Simulation summary

According to DFT-PBE, MnP-type chromium phosphide (biaxially strained by -4.5% in the (100) plane) has a volume of 11.5 Å³/atom. Measurements on unstrained CrP (Pnma) find a volume of 12.47 Å³/atom (diffraction).
According to DFT-PBEsol, ordered Ga0.75Al0.25As [Pmm2, orthorhombic] has a calculated band gap of 0.75 eV. In the lab, Ga0.75Al0.25As (alloy, F-43m) shows a band gap of 1.81 eV (film, 300 K, direct, reflectivity).
According to DFT-r2SCAN, C36 TiCo2 (remark: doubtful) has a density of states within about 0.4 eV of the Fermi level of 1.076 states/eV per atom, a spin polarisation near the Fermi level of -36.00 % and a largest spin moment on one atom of 1.489 μB.
At the CHGNet 0.3.0 (machine-learned potential) level, Pd [Fd-3m] (remark: without LO-TO splitting) shows a highest zone-center phonon frequency of 320 cm-1.
At the PBEsol+D3 level, zinc-blende ZnTe shows a calculated smallest direct gap of 1.406 eV. In experiments on ZnTe (F-43m), the band gap is 2.26 eV (cubic, 300 K).
At the DFT-r2SCAN level, YAu2 [I4/mmm, tetragonal] shows a density of states within about 0.2 eV of the Fermi level of 0.353 states/eV per atom and a mean Fermi velocity of 6.672 10⁵ m/s.
According to DFT-PBE, LaLuAl2O6 [I-42m, tetragonal] (+3.6% axial strain along [001] at fixed cross-section) has a mean electron effective mass of 0.77 m_e.
At the DFT-PBEsol level, a sheet of Hf4Se3S5 (-2.4% biaxial strain in its plane) shows a mean distance to the nearest neighbour of 2.542 Å, a height between the outermost atoms of 3.320 Å, a shortest distance from Se to its first shell of neighbours of 2.635 Å and a longest distance from Se to its first shell of neighbours of 2.648 Å.
According to DFT (LDA), AgSbPCl [Amm2, orthorhombic] has a calculated band gap of 0.00 eV.
According to DFT-PBE, WRh3 [P63/mmc, hexagonal] (biaxially strained by -1% in the (0001) plane) has a strain normal to the (0001) plane of 0.692 %.
According to DFT-PBE, TaNb2VO10 [Amm2, orthorhombic] (remark: doubtful: it includes the strain energy of another functional's geometry) has a formation energy of -2.54 eV/atom.
According to SevenNet-0+D3(BJ) (machine-learned potential), ordered Mg0.4Cd0.6O [R3m, rhombohedral] has a formation energy of -1.67 eV/atom.
According to DFT-r2SCAN, GeGa2Se2Te2 [I-4m2] (on the lattice of GeSb2Se2Te2) has a mean distance to the nearest neighbour of 2.773 Å and a mean distance from the Ga site to its 6 nearest neighbours of 2.880 Å.
At the DFT-PBEsol level, HgPbSe2 [P3m1, trigonal] shows a hole mass (harmonic mean over directions) of 0.509 m_e.
At the SevenNet-0 (machine-learned potential) level, CdPbSi2O7 [C2] (remark: without LO-TO splitting) shows a highest zone-center phonon frequency of 1012 cm-1.
At the revPBE level, Fe3Co2Mn [P4/mmm] shows a net magnetic moment of 2.10 μB/atom.
At the PBE+D4 level, In3AlGa2N6 [P31m] shows a formation energy of -0.36 eV/atom.
At the DFT-PBE level, ordered PbS0.5Se0.5 [R-3m, rhombohedral] shows a lattice constant a of 4.316 Å, a lattice constant c of 21.14 Å, a density of 7.674 g/cm³ and a mean distance to the nearest neighbour of 3.033 Å.
At the BLYP+U level, MnBiS2Cl [C2/m, monoclinic] shows a calculated band gap of 1.52 eV.
At the PBE+D3 level, ordered InTe0.375Se0.375S0.25 [Pm, monoclinic] shows a calculated band gap of 0.32 eV.
According to PET-OMat-S (machine-learned potential), Co2NiAl [I4/mmm, tetragonal] ([100], [001] shear strain component = +0.75%) has an energy relative to the unstrained cell of 0.249 meV/atom and a shear stress of 0.926 GPa.
At the DFT-PBE level, YScGaN3 [Cm] (-3% biaxial strain in the (001) plane) shows a calculated smallest direct gap of 0.712 eV.
According to DFT-PBEsol, GdGaO3 (gadolinium orthogallate) [C2/m, monoclinic] has a formation energy of -2.72 eV/atom.
According to DFT-PBEsol, ordered CsCl0.5I0.5 [R-3m, rhombohedral] has a mean electron effective mass of 0.35 m_e.
According to DFT-PBE, MnFeCo3Ni3 [P4mm, tetragonal] has a formation energy of -0.03 eV/atom.
According to DFT-PBEsol, β-GaAlO3 (+3% uniaxial strain parallel to [010]) has a hole mass (harmonic mean over directions) of 5.545 m_e.
At the DFT-PBEsol level, NaSmNi4Si2 [P-6m2, hexagonal] shows a net magnetic moment of 0.72 μB/atom.
At the Stillinger-Weber (force field) level, Cd3HgSTe3 [Imm2] shows a volume of 31.5 Å³/atom.
According to DFT (LDA), PdS2 (palladium disulfide) [P-3m1, trigonal] (at a pressure of 3 GPa) (remark: doubtful) has a mean Fermi velocity of 4.815 10⁵ m/s.
According to DFT-PBE, ordered YIn0.5Ga0.5O3 [P-6m2, hexagonal] (at a pressure of 6 GPa) has a calculated smallest direct gap of 2.718 eV.
At the DFT (LDA) level, CaCO3 (calcium carbonate) [Pnma, orthorhombic] (biaxially strained by +0.8% in the (001) plane) (remark: doubtful) shows a hole mass (harmonic mean over directions) of 2.593 m_e.
At the PBE+D3(BJ) level, MoTaS3Se [P3m1, trigonal] shows a volume of 18.6 Å³/atom.